1. cubic ordered KTa0.5Nb0.5O3 (Fm-3m): DFT (r2SCAN) (remark: without LO-TO splitting) top zone-centre optical mode 911 cm-1
2. Zn2InGaO5 (P63/mmc): DFT (PBE) unit-cell parameter a 3.351 Å, unit-cell edge length c 22.71 Å, density ρ 5.944 g/cm3, avg. NN distance rNN 2.003 Å [observed: a = 3.291, c = 22.485 Å (single crystal, single-crystal XRD)]
3. Mo3SnSe8, two-dimensional structure: vdW-DF-C09 E_form -0.32 eV per atom
4. Ga3AsSb2 (Imm2), +1.8% shear strain between [010] and [001]: DFT (r2SCAN) strain-induced change in total energy 1.286 meV/atom, shear stress 0.849 GPa
5. orthorhombic CoNiSn2 (Pnnm): r²SCAN+rVV10 (remark: doubtful: it includes the strain energy of another functional's geometry) E_form -0.09 eV per atom
6. orthorhombic CuZn7O8 (Amm2): DFT (r2SCAN) net magnetic moment μ 0.06 μB/atom
7. cubic VN (F-43m): PW91 average volume per atom 10.9 Å3/atom [observed: VN (Fm-3m): volume = 8.77 Å³/atom (diffraction)]
8. IrPtSi2 (P21/m), -0.75% biaxial strain in the (001) plane: PET-OMAD-S (machine-learned potential) strain-induced change in total energy 1.711 meV/atom, average of the two in-plane principal stresses (tension taken as positive) -2.581 GPa
9. GeSi2N4 (P21/m), +3% biaxial strain in the (001) plane: PET-OMat-S (machine-learned potential) average volume per atom 11.7 Å3/atom
10. trigonal ordered SnS1.5Se0.5 (P3m1): HSE06@PBE calculated band gap 1.48 eV
11. orthorhombic CsSnI2Br (Imma), C2/m ordered phase: SevenNet-0+D3(BJ) (machine-learned potential) E_form -1.32 eV per atom
12. Ta2MoO8 (Cmmm): DFT (PBE) average volume per atom 14.1 Å3/atom
13. hexagonal MnB2 (P6/mmm), (11-20) biaxial strain, ε = -1.2%: AM05 (remark: not the ground state) net magnetic moment μ 0.59 μB/atom [observed: unstrained MnB2 (P6/mmm): saturation moment per atom = 0.19 μB (per Mn atom, corrected for Mn3B4 impurity)]
14. Ti6Ni16Ge7 (Fm-3m), +1.2% biaxial strain in the (110) plane: DFT (PBEsol) average volume per atom 12.5 Å3/atom
15. cubic ZrCoBi (F-43m): WC conduction-band effective mass 1.70 m_0
16. monoclinic ordered Cd0.25Zn0.75O (Cm), -1% [100] uniaxial strain: DFT (PBE) conduction-band effective mass 0.08 m_0
17. tetragonal Hg2B (P42/mnm): DFT (PBE) density ρ 11.78 g/cm3, avg. NN distance rNN 2.335 Å, unit-cell parameter a 5.842 Å, unit-cell edge length c 3.403 Å, average distance from the Hg site to its 3 nearest neighbors 2.427 Å
18. tetragonal KCuWN2 (P-4m2): SCAN average DOS within approximately ±0.2 eV of the Fermi level 0.546 states/eV per atom
19. trigonal Al5InSb6 (P31m), under biaxial strain of +2% in the (0001) plane, other dimensions fixed: DFT-LDA strain-induced change in total energy 9.331 meV/atom, average of the two in-plane principal stresses (tension taken as positive) 2.440 GPa
20. cubic ordered SnHf0.5Ti0.5O3 (Fm-3m), at the lattice parameters of Pb2HfTiO6: DFT-LDA conduction-band effective mass 0.24 m_0
21. tetragonal BaO2 (I4/mmm): PBE+D3(BJ) average volume per atom 16.8 Å3/atom [observed: volume = 16.52 Å³/atom (diffraction)]
22. rutile WO2: DFT (PBE) unit-cell parameter a 4.995 Å, unit-cell edge length c 2.702 Å, density ρ 10.63 g/cm3, avg. NN distance rNN 1.981 Å [observed: WO2 (monoclinic, P21/c): density = 10.82 g/cm³ (X-ray density)]
23. Sr2AgGaO4 (P4/mmm): MACE-MPA-0 (machine-learned potential) E_form -2.11 eV per atom
24. rhombohedral WSTe (R3m), (0001) biaxial strain, ε = +1%: PBE+D3(BJ) average volume per atom 20.9 Å3/atom
25. monoclinic Mn2SiMoO7 (Cm): DFT (PBEsol) E_form -2.04 eV per atom
26. rhombohedral In2NBr (R3m), at the lattice parameters of In2NI: PBE+D3(BJ) avg. NN distance rNN 2.546 Å, average distance from the Br site to its 4 nearest neighbors 3.027 Å
27. orthorhombic Hf2NiCu (Amm2): DFT (PBEsol) unit-cell parameter a 4.066 Å, unit-cell parameter b 3.225 Å, unit-cell edge length c 9.814 Å, density ρ 12.37 g/cm3, avg. NN distance rNN 2.612 Å, d_min(Hf–first shell) 2.670 Å
28. TaNb4N5 (R-3m), at 12 GPa: AM05 (remark: doubtful) average DOS within approximately ±0.2 eV of the Fermi level 0.402 states/eV per atom
29. trigonal ZrNbN2 (P-3m1): WC (remark: doubtful: it includes the strain energy of another functional's geometry) E_form -1.56 eV per atom
30. orthorhombic ordered W0.25Mo0.75S2 (Pmm2), (010) biaxial strain, ε = +1.2%: optB88-vdW mh* (harmonic average over directions) 0.640 m_0
31. CaB6 (Pm-3m), +2.4% biaxial strain in the (110) plane, other dimensions held: hybrid DFT (HSE06) (remark: doubtful: it includes the strain energy of another functional's geometry) strain-induced change in total energy 14.44 meV/atom
32. tetragonal PbSnO3 (I4/m), (001) biaxial strain, ε = -2%: DFT (PBEsol) strain-induced change in total energy 2.812 meV/atom, average of the two in-plane principal stresses (tension taken as positive) -1.067 GPa